Q: What does MVS give for orthorhombic InGaS$_{2}$Se (Cmc2$_{1}$) (-2.25% [010] uniaxial strain, lateral dimensions fixed)?
A: The computed band-gap energy is 2.65 eV.

Task: estimate the HSE06+D3(BJ) result for trigonal PtSeTe (P$\bar{3}$m1) (-2.25% [1$\bar{1}$00] uniaxial strain, lateral dimensions fixed).
Answer: computed band-gap energy 0.00 eV

Task: estimate the r2SCAN result for cubic Cu$_{3}$Pt (Pm$\bar{3}$m).
Answer: computed band-gap energy 0.00 eV
Measurements on it find a band gap of 0 eV (ordered L1_2, metallic, no gap).

Q: What does HSE06 give for TlPbGaF6 (P3)?
A: The computed band-gap energy is 5.66 eV.

Task: estimate the r2SCAN50 result for monoclinic SrZrGe$_{2}$O$_{7}$ (C2).
Answer: computed band-gap energy 9.25 eV

Q: What does PBEsol give for hexagonal Sn$_{2}$PbTe$_{3}$ (P6$_{3}$22)?
A: The computed band-gap energy is 0.00 eV.

Task: estimate the CAM-B3LYP result for stannite Cu2ZnGeSe4 (I-42m).
Answer: computed band-gap energy 3.38 eV
In the lab, Cu2ZnGeSe4 (I-4) shows a band gap of 1.38 eV (powder, diffuse reflectance).

Q: What does HSEsol give for rhombohedral Hf$_{2}$C (R$\bar{3}$m)?
A: The computed band-gap energy is 0.00 eV.

Q: What does HISS give for MgCN2 (P63/mmc)?
A: The computed band-gap energy is 5.63 eV.

Task: estimate the HSE06 result for triclinic Cs$_{2}$ZnPo$_{2}$ (P$\bar{1}$).
Answer: computed band-gap energy 1.89 eV

Task: estimate the HISS result for rhombohedral GaIn$_{6}$P$_{2}$As$_{5}$ (R3m).
Answer: computed band-gap energy 0.85 eV

Q: What does HLE16 give for monoclinic SrY$_{2}$F$_{8}$ (C2/m) (-1% strain applied along the [001] axis)?
A: The computed band-gap energy is 8.21 eV.

Q: What does PBEsol give for monoclinic ordered In$_{0.5}$Al$_{0.25}$Ga$_{0.25}$Se (C2) (at the lattice parameters of In$_{2}$AlGaS$_{4}$) (remark: doubtful: the gap is so narrow that the bands may be crossed or inverted)?
A: The computed band-gap energy is 0.09 eV.

Task: estimate the LDA result for monoclinic In$_{2}$AlP$_{2}$N (Cm) (remark: doubtful: the gap is so narrow that the bands may be crossed or inverted).
Answer: computed band-gap energy 0.11 eV

Q: What does r2SCAN+rVV10 give for monoclinic Li$_{2}$MgSnSe$_{2}$Te$_{2}$ (C2)?
A: The computed band-gap energy is 1.66 eV.

Q: What does HSE06+D3(BJ) give for monoclinic InBiS (C2/m)?
A: The computed band-gap energy is 0.80 eV.

Task: estimate the DD-r2SCANH result for half-Heusler LiZnAs (F-43m).
Answer: computed band-gap energy 1.61 eV
Experimentally, LiZnAs (F-43m) has a band gap of 1.51 eV (300 K, optical absorption edge).

Task: estimate the HSE06 result for tetragonal Mg$_{4}$VO$_{5}$ (I4/m) (remark: not the ground state).
Answer: computed band-gap energy 2.72 eV

Q: What does optB86b-vdW give for monoclinic Ca$_{2}$Pt$_{2}$Cd (C2/m)?
A: The computed band-gap energy is 0.00 eV.

Task: estimate the evGW0@r2SCAN result for rhombohedral RbBaSrO$_{6}$Br (R3m).
Answer: computed band-gap energy 3.84 eV

Q: What does HSE06 give for trigonal WRuAl (P3$_{1}$12)?
A: The computed band-gap energy is 0.00 eV.

Task: estimate the LDA result for triclinic ordered Hg$_{0.5}$Cd$_{0.5}$Se$_{0.5}$Te$_{0.25}$S$_{0.25}$ (P1).
Answer: computed band-gap energy 0.00 eV

Task: estimate the GFN1-xTB (tight binding) result for trigonal ordered NbS$_{1.25}$Se$_{0.75}$ (P3m1).
Answer: computed band-gap energy 0.00 eV

Q: What does HSE06 give for BCr2Zn (P6_3/mmc)?
A: The computed band-gap energy is 0.00 eV.